| Crystal | Space group | Case | experiment | Theory | Remark | Result |
|---|---|---|---|---|---|---|
| rock-salt NaBr | Fm-3m | (110) surface, 8.4 Å film | bulk NaBr (Fm-3m): band gap = 7.1 eV | PBEsol | - | computed VBM–CBM gap 3.7 eV |
| zinc blende AlP | F-43m, cubic | (110) slab, slab thickness = 7.8 Å | - | PW91 | doubtful: it includes the strain energy of another functional's geometry | γ_surf 0.9 J m-2 |
| rock salt HfN | Fm-3m, cubic | (001) slab, slab thickness = 11.3 Å | - | optB88-vdW | doubtful: it includes the strain energy of another functional's geometry | γ_surf 1.9 J m-2 |
| Cd2HgSSe2 | Imm2, orthorhombic | (100) slab, slab thickness = 8.5 Å | - | PBE+D3(BJ) | - | electron affinity χ 4.5 eV |
| Zn3O2S | Imm2, orthorhombic | (100) slab, slab thickness = 6.9 Å | - | PBE | - | E_vac − E_VBM 6.1 eV |
| MgB2TiO6 | R-3, rhombohedral | In-on-Mg substitution, 1 in every 4 substituted | - | PBE | - | unit cell dimension a 4.712 Å; length of lattice vector c 14.93 Å; average distance from the impurity site to the 6 nearest atoms 2.196 Å; ΔV_atom/V_atom 2.367 % |
| L10 NiZn | - | (110) slab, slab thickness = 7.7 Å | - | PBE | - | γ_surf 1.6 J m-2 |
| IrCo3Ni2 | P-3m1 | - | - | vdW-DF-C09 | - | N(E) within ~0.2 eV of E_F 1.356 states/eV per atom; spin polarization ratio near the Fermi energy -43.59 %; largest local magnetic moment (spin contribution) 1.633 μ_B |
| Ir | - | - | - | PBEsol | - | N(E) within ~0.4 eV of E_F 0.935 states/eV per atom |
| SrGa2H2 | P-3m1, trigonal | neutral Ga vacancy, 40-atom cell, chemical potentials of the pure elements | - | LDA | doubtful: it includes the strain energy of another functional's geometry | formation enthalpy 2.2 eV |
| schiavinatoite (BNbO4) | - | (110) slab, slab thickness = 8.9 Å | - | PBEsol | - | E_vac − E_VBM 7.7 eV |
| Zn4Te3S | P-43m, cubic | - | - | PBE | - | cell volume per atom 27 Å³ per atom |
| Zn5S3Se2 | R3m, rhombohedral | (11-20) slab, slab thickness = 5.9 Å | - | PBE | - | γ_surf 0.4 J m-2 |
| InGa2ScN4 | P3m1 | (11-20) surface, 6.7 Å film | - | PET-OMAD-S (machine-learned potential) | - | γ_surf 1.4 J m-2 |
| Zn2HfO4 | I4_1/amd, tetragonal | P-on-O substitution, 1 in every 16 substituted | - | PBEsol | doubtful | length of lattice vector c 8.741 Å |
| Ru2Rh | C2/m, monoclinic | - | - | BLYP | - | N(E) within ~0.2 eV of E_F 0.993 states/eV per atom |